Calculated properties

## Sr2AgAs (space group Fm-3m)
PBEsol results
longitudinal speed of sound in a polycrystal: 3.795 km/s
transverse speed of sound in a polycrystal: 2.242 km/s
elastic Debye temperature: 246.7 K

## MgGaAlSe2Te2 (space group P1)
PBEsol results
remark: doubtful
mean electron mass: 0.38 electron masses

## InAl4N4As (space group R3m)
PET-OMat-S (machine-learned potential) results
remark: without LO-TO splitting
top optical phonon: 736 cm⁻¹

## TiVSi2C4 (space group Pm)
PET-MAD-S 1.6 (machine-learned potential) results
shear modulus (Hill average): 99.99 GPa
Young's modulus (Hill average): 257.4 GPa
highest zone-centre vibration of the computed cell: 796.7 cm⁻¹
energy of mixing from TiSi3C4 and TiV3C4 in the Pmm2 structure: 56.12 meV/atom
Poisson's ratio (Hill average): 0.287
longitudinal speed of sound in a polycrystal: 9.462 km/s

## Sr2MgSbAs (space group Cmc21)
PBEsol results
volume: 30.6 Å³ per atom

## Rb3YCl6 (space group R-3)
HSE06 results
theoretical band gap: 6.45 eV

## TiPtSe3Te (space group P3m1)
rVV10 results
lowest optical phonon at the zone centre (negative if imaginary): 29.54 cm⁻¹

## Zr2TaVN4 (space group P3m1)
LDA results
remark: doubtful: the average over energy may be far from the value at the Fermi level itself, and can even change the other way
density of states within about 0.2 eV of the Fermi level: 0.436 states/eV per atom

## Ag2HfCl6 (space group R-3)
vdW-DF3-opt1 results
mean electron mass: 1.29 electron masses

## Y2Ir2Cu (space group Immm)
r2SCAN results
volume: 19.5 Å³ per atom

## AuGeAs2 (space group C2/m)
r2SCAN+SOC results
volume: 20.1 Å³ per atom

## CaYCuSi (space group F-43m)
HSE06 results
remark: without LO-TO splitting
top optical phonon: 247 cm⁻¹

## ordered CuIn0.5Al0.5SeS (space group P1)
r2SCAN results
energy of formation: -0.73 eV per atom

## CaCd3O4 (space group Pm-3m)
LDA results
remark: without LO-TO splitting
top optical phonon: 419 cm⁻¹

## LiScC (space group F-43m)
LDA results
bulk modulus: 120 GPa

## Lu2In2GaN5 (space group R-3m)
PBE0 results
theoretical band gap: 3.00 eV

## tetragonal Fe2B (space group I4/mcm), at 8 GPa
r2SCAN+SOC results
density of states within about 0.2 eV of the Fermi level: 0.478 states/eV per atom
largest spin moment on one atom: 2.389 μB
largest orbital moment on one atom, in size: 0.053 μB
experimental value: Fe2B (tetragonal CuAl2-type, I4/mcm) at ambient pressure: ordered moment = 1.9 μB (for Fe)

## ZrAuAl (space group F-43m), (001) in-plane biaxial strain of +1%
WC results
volume: 20.7 Å³ per atom

## Zr3S2Se3Te (space group P3m1)
r2SCAN+rVV10 results
volume: 25.5 Å³ per atom

## MgScMn2Al (space group I-4m2)
PBEsol+DMFT results
largest lasting moment of a d shell in the paramagnet: 1.318 μB
largest instantaneous moment of a d shell: 2.308 μB
mass enhancement of the quasiparticles: 2.456

## Ta5Ni2 (space group I4/mmm), on the lattice of Ta5Pd2
LDA results
density of states within about 0.2 eV of the Fermi level: 1.023 states/eV per atom

## BaGaAlSe4 (space group P4/nbm), (001) in-plane biaxial strain of -1.5%
rVV10 results
lowest optical phonon at the zone centre (negative if imaginary): 28.55 cm⁻¹

## RhCuTe4 (space group P2/m)
rev-vdW-DF2 results
remark: doubtful: it includes the strain energy of another functional's geometry
energy of formation: -0.18 eV per atom

## TaN2F4 (space group P-1), under uniaxial strain of +1.5% in the [001] direction
HSE12s results
theoretical band gap: 0.00 eV